compound  space group  case  experiment  functional  theoretical band gap [eV]
KNaMg2Si4O10F2  C2/m  -1.5% uniaxial strain along [100]  -  AM05  5.52
CdZnSi$_2$SbP$_3$  P1  at p = 8 GPa  -  RS-DDH  1.35
Au$_4$AgSn$_3$  Pmm2  [001] axis strained uniaxially by +1%  -  HSE06 hybrid DFT  0.00
CuInSSe  I2$_1$2$_1$2$_1$  -2.25% strain along the [001] axis, no transverse cell relaxation  unstrained CuInSSe (alloy, I-42d): band gap = 1.2 eV  r2SCAN meta-GGA  0.23
GaAl$_3$N$_4$  Amm2  biaxially strained by -1.5% in the (001) plane  GaAl3N4 (alloy, P63mc): band gap = 5.2 eV (film, doped, 295 K, photoluminescence)  HSE06 hybrid DFT  4.32
NaSr$_2$AcTe$_2$Se$_2$  P2/m  -  -  MS-B86bl  1.78
Ir$_4$Cu$_3$  R3  at p = 10 GPa  -  HSE06 hybrid DFT  0.00
calcium difluoride  Fm-3m  strained +3.38% in shear between [110] and [001]  unstrained CaF2 (Fm-3m): band gap = 12.0 eV (approximate value)  DFT-LDA  7.33
Li$_2$SnGeSe$_3$S  Cm  -  -  HSE06 hybrid DFT  2.18
TaTiN2  P31m  -  -  HISS  0.00
PdNi2Sn4  R-3m  at 8 GPa  -  HSE06 hybrid DFT  0.00
Al$_3$VO$_4$Cl$_4$  Fmm2  -  -  r2SCAN0  4.64